Q: What does OFR2 give for substitutional Na on the Sr site (Na(Sr)) in SrAg₂S₂ [Fddd] (1 in 6)?
A: The theoretical widest band gap in the vicinity of the Fermi level is 2.120 eV and the theoretical energy separation between the highest filled and lowest empty states is 0.000 eV.

Experimentally, Cd7Se2Te5 (alloy, F-43m) has a band gap of 1.39 eV (film, 295 K, band-edge).
Q: What does r2SCAN+rVV10 give for substitutional Au on the Cd site (Au(Cd)) (site 4 of 7) in Cd₇Se₂Te₅ [R3m] (1 in 21) (remark: doubtful: the moment doesn't fit the electron count, so bands are partly filled on this k-mesh)?
A: The theoretical widest band gap in the vicinity of the Fermi level is 0.598 eV and the theoretical energy separation between the highest filled and lowest empty states is 0.000 eV.